Calculated properties

Task: estimate the PBEsol result for Se (elemental selenium) in Pmma (-1.2% biaxial strain in the (100) plane).
Answer: longest Se bond length in the first coordination shell 2.959 angstrom and strain component in the direction normal to (100) 1.639 %

Q: What does PBEsol give for Hf3TiC4 in Pm-3m?
A: The mass per unit volume is 11.19 g/cm³, the mean NN distance is 2.271 angstrom, the lattice parameter a is 4.541 angstrom and the ⟨dNN⟩ (Ti site, 6-fold coordination) is 2.271 angstrom.

Task: estimate the PBEsol result for Na2LaYO4 in C2/m.
Answer: hole eff. mass (directional harmonic avg.) 1.422 m_0

Task: estimate the PBEsol result for In3NSb2 in P3m1.
Answer: mass per unit volume 6.050 g/cm³, mean NN distance 2.495 angstrom, lattice parameter a 4.205 angstrom, cell parameter along the c axis 10.79 angstrom and ⟨dNN⟩ (N site, 4-fold coordination) 2.385 angstrom

Task: estimate the rigid-ion Morse (force field) result for ScAlO3 (scandium orthoaluminate) in Cm (+2% biaxial strain in the (100) plane).
Answer: volume 11.1 Å³ per atom
Experimentally, unstrained ScAlO3 (Pnma) has a volume of 9.30 Å³/atom (293 K, diffraction).

Q: What does r2SCAN give for W3MoO12 in I4mm (-2.4% uniaxial strain along [110])?
A: The conduction-band effective mass is 0.27 m_0.

Q: What does PBE give for MnCoNi2 in Pmmm?
A: The mass per unit volume is 8.544 g/cm³, the mean NN distance is 2.479 angstrom, the lattice parameter a is 2.512 angstrom, the cell length b is 3.556 angstrom, the cell parameter along the c axis is 5.031 angstrom and the ⟨dNN⟩ (Ni site, 12-fold coordination) is 2.514 angstrom.

Task: estimate the GFN1-xTB (tight binding) result for Ti2HfO5 in Cm (+1.2% biaxial strain in the (001) plane).
Answer: volume 10.9 Å³ per atom